DFT results

With B1WC, we obtain for Se₃S [C2] (C2 ordering, 0% unlike pairs) (remark: doubtful: it includes the strain energy of another functional's geometry) an energy relative to the P1 ordering of -12.22 meV per atom.
Calculations on LuNiC2 [P4/nmm] with r2SCAN yield a DOS near EF (about ±0.2 eV) of 0.388 states/eV per atom, an isotropic shear modulus μ (Hill approximation) of 102.8 GPa, a Young's modulus E in the Hill approximation of 261.5 GPa, a second-order elastic constant C11 of 311.1 GPa, a second-order elastic constant C12 of 152.5 GPa and a second-order elastic constant C13 of 99.42 GPa.
With LDA, we obtain for 3R-CuCNS a theoretical band-gap energy of 1.94 eV. As measured, it has a band gap of 3.6 eV (beta, hexagonal (rhombohedral), powder, UV-visible absorption).
Calculations on SrCu2O3 [Pmmn] (at 10 GPa) with PBEsol yield a longest Sr–neighbour distance in the first coordination sphere of 2.529 Å and a (V − V0)/V0 of -9.080 %.